DFT (PBE) predicts that NdCr<sub>2</sub>SiC [Cmcm, no. 63] has a V/N of 14.8 A^3/atom.
DFT (PBE) gives PbSrTi<sub>2</sub>O<sub>6</sub> [Amm2, no. 38] a V/N of 12.7 A^3/atom.
DFT (PBE) predicts that β-copper monobromide has a V/N of 23.5 A^3/atom. As measured, it has a volume of 23.77 Å³/atom (diffraction).
r2SCAN meta-GGA predicts that monoclinic caustic soda has a V/N of 10.5 A^3/atom. As measured, it has a volume of 10.98 Å³/atom (diffraction).
GFN1-xTB (tight binding) predicts that MoSSe [P-3m1, no. 164] (ordered P-3m1 structure with 10% unlike-atom pairs) (remark: doubtful: it relaxed to a cell whose proportions differ from the given one's by over 8%) has a V/N of 19.1 A^3/atom.
PBE+D3(BJ) predicts that HfZrS<sub>2</sub>Se<sub>2</sub> [P-3m1, no. 164] has a V/N of 22.9 A^3/atom.
PET-MAD-S 1.6 (machine-learned potential) predicts that Nb<sub>2</sub>TaN<sub>3</sub> [C2/m, no. 12] has a V/N of 10.8 A^3/atom.
GFN1-xTB (tight binding) predicts that WTiS2Se2 [P3m1] (remark: doubtful: it relaxed to a cell whose proportions differ from the given one's by over 8%) has a V/N of 17.4 A^3/atom.
DFT (PBEsol) predicts that trigonal Te [P3121] has a V/N of 32.1 A^3/atom. In experiments on it, the volume is 33.77 Å³/atom (diffraction).
PBE+D3(BJ) predicts that TaWS4 [P-3m1] (-1.2% biaxial strain in the (0001) plane) has a V/N of 17.7 A^3/atom.
DFT (PBE) predicts that Cu<sub>3</sub>VSe<sub>2</sub>S<sub>2</sub> [Cmm2, no. 35] (+2.4% isotropic strain within the (010) plane) has a V/N of 21.9 A^3/atom.
PET-OMAD-S (machine-learned potential) gives RuCoSi<sub>4</sub> [R-3m, no. 166] (under an applied pressure of 10 GPa) a V/N of 12.9 A^3/atom.
AM05 gives NaScBi<sub>2</sub>Sb<sub>2</sub> [Pm, no. 6] a V/N of 27.0 A^3/atom.
DFT (PBE) predicts that tetrataenite (NiFe) (+0.75% [001] uniaxial strain) has a V/N of 11.3 A^3/atom. Experimentally, unstrained NiFe (P4/mmm) has a volume of 11.49 Å³/atom (diffraction).
MEAM (force field) predicts that MnFeCo6 [P4/mmm] (at 6 GPa) has a V/N of 10.9 A^3/atom.
DFT (PBEsol) gives Ta<sub>3</sub>NbC<sub>4</sub> [C2/m, no. 12] (+1% isotropic strain within the (001) plane) a V/N of 11.1 A^3/atom.